DFT results

crystal; symmetry; system; theory; V/N [Å³/atom]; measured
Sc4Mg3Ag3; #25; -; r2SCAN; 21.1; -
Mg5Fe3H20; #119; -; r2SCAN; 7.0; -
Al2ZrN3; #160; -; r2SCAN; 11.2; -
BiCrGeO5; Fmm2; -; r²SCAN+U+rVV10; 13.5; -
Th2IrCd; #63; -; r2SCAN; 26.8; -
Ti5NiN; #11; -; r2SCAN; 14.1; -
TlZr2O2; #139; -; r2SCAN; 16.1; -
TaPt2B; P21/m; -; r2SCAN; 13.4; -
Ga7Ge2; #12; -; r2SCAN; 20.6; -
InGaSbAs; #156; -; r²SCAN+rVV10; 28.5; -
MgTi2VN4; #166; -; PBEsol; 9.2; -
Y2PtZrO6; #12; -; r2SCAN; 13.5; -
Na3Os5Pb2; #164; -; r2SCAN; 21.4; -
Fe3InN; #221; -; r2SCAN; 12.1; -
SnMo2O6; #14; -; r2SCAN; 11.4; -
TiSe2; #166; -; r²SCAN+rVV10; 22.7; TiSe2 (P-3m1): volume = 21.60 Å³/atom (diffraction)
Ti4Si; #129; -; r2SCAN; 16.8; -
Li2MgAs2; #12; -; r²SCAN+rVV10; 17.3; -
NbGa3B2; #2; ISPIN = 1; r2SCAN; 14.3; -
La4MgTi3O12; #2; -; r²SCAN+U; 12.4; -
CoAlCrBSe6; P-1; -; r²SCAN+rVV10; 19.9; -
RhPt3Zn4; #123; -; r2SCAN; 13.8; -
Bi10Fe8O27; #8; -; r²SCAN+U; 14.1; -
NiPdGe; #62; -; r2SCAN; 13.4; -
YGaO2; #166; -; r2SCAN; 15.6; -
ZrMnP2S; #11; -; r²SCAN+rVV10; 16.1; -
RaBiO3; #148; -; LAK; 17.7; -
CaSc5Mn3; #11; -; r2SCAN; 22.9; -
InTa3N6; #38; ISPIN = 1; r2SCAN; 13.5; -
CoSc2VN4; #2; -; r2SCAN; 10.3; -
Bi2S5; #2; -; r²SCAN+rVV10; 24.3; -
Au4MoO4; #111; -; r2SCAN; 15.9; -